Q: What does r2SCAN+rVV10 give for InCr3VTe8 in R3m, no. 160?
A: The cell volume per atom is 28 Å³ per atom.

Q: What does r2SCAN+rVV10 give for CsDyS2 in R-3m?
A: The cell volume per atom is 29 Å³ per atom.

Task: estimate the r2SCAN meta-GGA result for Ba3Sr2Si2N6 in C2/c, no. 15.
Answer: cell volume per atom 18 Å³ per atom

Q: What does r2SCAN meta-GGA give for hexagonal tungsten carbide?
A: The cell volume per atom is 10 Å³ per atom.
When WC (P-6m2) is measured, the volume is 10.38 Å³/atom (diffraction).

Q: What does r2SCAN meta-GGA give for paradamite (Zn2(AsO4)(OH))?
A: The cell volume per atom is 12 Å³ per atom.
Measurements on it find a volume of 11.64 Å³/atom (diffraction).

Task: estimate the r2SCAN meta-GGA result for Na2PdC2 in P-3m1, no. 164.
Answer: cell volume per atom 18 Å³ per atom

Q: What does r2SCAN+rVV10 give for BaSrZnP2 in Cmc2_1, no. 36?
A: The cell volume per atom is 27 Å³ per atom.

Task: estimate the r2SCAN+rVV10 result for CdGa4Sb4S in R3m, no. 160.
Answer: cell volume per atom 28 Å³ per atom

Q: What does r2SCAN+U give for Cs2MnV2O6Cl2 in Cmm2?
A: The cell volume per atom is 21 Å³ per atom.

Q: What does r2SCAN meta-GGA give for K2Mg(H2P2O7)2·2H2O in P-1, no. 2?
A: The cell volume per atom is 12 Å³ per atom.

Task: estimate the r2SCAN meta-GGA result for AgCuAl2Se4 in I-42m, no. 121.
Answer: cell volume per atom 23 Å³ per atom

Q: What does r2SCAN meta-GGA give for Sr2Cu3O4Cl2 in I4/mmm, no. 139?
A: The cell volume per atom is 17 Å³ per atom.
In the lab, it shows a volume of 17.07 Å³/atom (diffraction).

Task: estimate the r2SCAN meta-GGA result for BaCoOS in Cmcm, no. 63.
Answer: cell volume per atom 19 Å³ per atom

Task: estimate the r2SCAN meta-GGA result for Zr(PO4)F in C2/c.
Answer: cell volume per atom 14 Å³ per atom

Task: estimate the r2SCAN meta-GGA result for Ca2Mg(BO3)2 in C2/m, no. 12.
Answer: cell volume per atom 10 Å³ per atom

Task: estimate the r2SCAN meta-GGA result for barium nitridoborate (Ba3B2N4) in P2_12_12_1, no. 19.
Answer: cell volume per atom 19 Å³ per atom
Experimentally, it has a volume of 19.25 Å³/atom (diffraction).

Q: What does r2SCAN+U give for ZnCoAl4O8 in F-43m, no. 216?
A: The cell volume per atom is 9 Å³ per atom.

Task: estimate the r2SCAN+rVV10 result for Rb2AgAsS4 in P-1.
Answer: cell volume per atom 27 Å³ per atom

Task: estimate the r2SCAN+rVV10 result for In3HfF7 in Cm, no. 8.
Answer: cell volume per atom 19 Å³ per atom

Q: What does r2SCAN meta-GGA give for ZnGa2Se3S in P1, no. 1?
A: The cell volume per atom is 23 Å³ per atom.

Q: What does r2SCAN+rVV10 give for ordered CdTe0.2S0.8 in I-4m2, no. 119?
A: The cell volume per atom is 27 Å³ per atom.

Q: What does r2SCAN+rVV10 give for ZnIn3AsSe4 in P1, no. 1?
A: The cell volume per atom is 27 Å³ per atom.

Task: estimate the r2SCAN meta-GGA result for magnesium sulfide (MgS) in R3m, no. 160.
Answer: cell volume per atom 23 Å³ per atom
In the lab, MgS (Fm-3m) shows a volume of 17.61 Å³/atom (diffraction).

Q: What does r2SCAN meta-GGA give for Ac3Au2 in Pnma, no. 62?
A: The cell volume per atom is 35 Å³ per atom.

Q: What does r2SCAN meta-GGA give for niobium indium carbide MAX phase?
A: The cell volume per atom is 16 Å³ per atom.

Q: What does r2SCAN meta-GGA give for CdPtF6 in R-3, no. 148?
A: The cell volume per atom is 14 Å³ per atom.
Experimentally, CdPtF6 (R-3) has a volume of 13.82 Å³/atom (diffraction).

Task: estimate the r2SCAN meta-GGA result for Sc6OsTe2 in P-62m, no. 189.
Answer: cell volume per atom 22 Å³ per atom
In experiments on Sc6OsTe2 (P-62m), the volume is 21.63 Å³/atom (diffraction).

Task: estimate the r2SCAN+rVV10 result for ordered Mg0.5Cd0.5Se in P-4m2, no. 115.
Answer: cell volume per atom 27 Å³ per atom

Q: What does r2SCAN+rVV10 give for zirconium diselenide (ZrSe2) in P6_3mc, no. 186?
A: The cell volume per atom is 26 Å³ per atom.

Task: estimate the r2SCAN meta-GGA result for Cr3Pt in Pm-3n, no. 223.
Answer: cell volume per atom 14 Å³ per atom
As measured, Cr3Pt (Pm-3n) has a volume of 13.03 Å³/atom (diffraction).

Q: What does r2SCAN meta-GGA give for La3Ga5SnO14 in P321?
A: The cell volume per atom is 13 Å³ per atom.
As measured, it has a volume of 13.19 Å³/atom (diffraction).

Q: What does r2SCAN meta-GGA give for Ba2ScRuO6 in Fm-3m?
A: The cell volume per atom is 13 Å³ per atom.